First-principles data

CsPbSbBr6 [P312] by PBEsol => effective mass of electrons 0.64 mₑ
Ba3PtAu2As3 [R32] by HSE03 => lowest ω_opt(Γ) (< 0 if imaginary) 61.49 cm⁻¹
BaTaO3 [Cmmm], constrained to the SrTaO3 lattice by HSE06 => density of states within about 0.4 eV of the Fermi energy 0.189 states/eV per atom
Ca4TaNbAs6 [C2] by LDA (remark: doubtful: it includes the strain energy of another functional's geometry) => formation energy -0.73 eV atom⁻¹
zircon lutetium orthovanadate, under uniaxial strain of +2.4% in the [001] direction by r²SCAN (remark: without LO-TO splitting) => highest Γ-point phonon frequency 915 cm⁻¹; vs measured: unstrained LuVO4 (I41/amd): highest zone-centre phonon 901 cm⁻¹ (Raman)
Ag2InGaSeTe3 [P1], pressurized to 6 GPa by HSE06 (remark: without LO-TO splitting) => highest Γ-point phonon frequency 262 cm⁻¹
SrRh2B2N [I4/mmm] by SevenNet-0 (machine-learned potential) => formation energy -0.75 eV atom⁻¹
LaYO3 (lanthanum yttrium oxide) [P-3m1], pressurized to 5 GPa by PBEsol (remark: without LO-TO splitting) => highest Γ-point phonon frequency 561 cm⁻¹
Sc4ZnCd3Sn4 [Imm2] by r²SCAN (remark: doubtful: it relaxed to a cell whose proportions differ from the given one's by over 8%) => formation energy -0.39 eV atom⁻¹
ordered Mg0.25Zn0.75O [P-43m], under uniaxial strain of -1.5% in the [001] direction by rigid-ion Morse (force field) => total energy per atom referenced to zero strain 0.316 meV atom⁻¹, uniaxial normal stress (compression negative) -0.547 GPa
Ba3Sc2ZrO9 [P-3m1] by HSE06 (remark: without LO-TO splitting) => highest Γ-point phonon frequency 712 cm⁻¹
ScC3O6H3 [R3m] by PBEsol => bulk elastic modulus 90 GPa
CaLaPd2As2 [P-3m1], +1.2% uniaxial strain along [11-20] by HSE06 => density of states within about 0.2 eV of the Fermi energy 0.213 states/eV per atom, total energy per atom referenced to zero strain 1.044 meV atom⁻¹, uniaxial normal stress (compression negative) 1.288 GPa
CuPd2In3 [P4/mmm] by rVV10 => volume 18.4 Å³ per atom
SeO2 (selenium dioxide) [P212121] by PET-OMAD-S (machine-learned potential) (remark: without LO-TO splitting) => highest Γ-point phonon frequency 921 cm⁻¹
AgNi7 [P4/mmm], constrained to the AgCu7 lattice by r²SCAN => density of states within about 0.2 eV of the Fermi energy 1.223 states/eV per atom, spin polarization ratio near the Fermi energy -74.73 %, max. atomic spin moment m_s 0.835 μB
Bi4SeTe5 [R-3m], +0.8% uniaxial strain along [1-100] by HSE06 => calculated band gap 0.67 eV
Heusler YAu2In by HSE06 (remark: doubtful) => ⟨v_F⟩ 9.641 10⁵ m/s
HfNb2Ti3N6 [P312] by PBEsol => intrinsic resistivity at 300 K 29.6 μΩ cm
ZnTaN2 [P4/mmm] by LDA (VWN) => density of states within about 0.2 eV of the Fermi energy 0.207 states/eV per atom, ⟨v_F⟩ 8.122 10⁵ m/s
KHI2 [I4/mcm] by HSE06 => volume 36.1 Å³ per atom
Sc2Al2GeO8 [C2/m] by rigid-ion Morse (force field) => max. Γ phonon freq. (computed cell) 887.2 cm⁻¹
KInS2 [P3m1] by PET-OMat-S (machine-learned potential) (remark: without LO-TO splitting) => highest Γ-point phonon frequency 274 cm⁻¹
SrPdBi2O6 [R3] by r²SCAN+D3(BJ)-ATM => volume 14.8 Å³ per atom
Ta4ZrNbW2Co4 [Amm2], +0.75% biaxial strain parallel to (001) by HSE06 => volume 15.2 Å³ per atom
BaCu2SiS4 [I-42m], constrained to the SrCu2SiS4 lattice by r²SCAN => lowest ω_opt(Γ) (< 0 if imaginary) 61.15 cm⁻¹, mean electronic dielectric constant ε_∞ 6.564, isotropically averaged refractive index n(λ → ∞) 2.562
rhombohedral S [R-3], at 1 GPa by r²SCAN+D3(BJ) => volume 21.8 Å³ per atom; vs measured: S (R-3) at ambient pressure: volume 23.56 Å³/atom (183 K, diffraction)
Cs2SrCl4 [I4/mmm] by PBEsol+D3 => formation energy -2.57 eV atom⁻¹
Pt5Cu4 [I4/mmm] by r²SCAN (remark: doubtful: two programs disagree under PBEsol) => volume 13.8 Å³ per atom
BaO2 (barium peroxide) [Cmcm] by HSE06 => calculated band gap 4.20 eV
ordered Na0.5Li0.5Br [P4/mmm] by PBEsol => shear sound speed (polycrystalline) 2.076 km/s, θ_D from elastic constants 240.6 K
Cu2ZnCdV2O8 [C2/m] by r²SCAN => avg. distance from Cd to its 6 NNs 2.299 Å, avg. distance from Zn to its 6 NNs 2.107 Å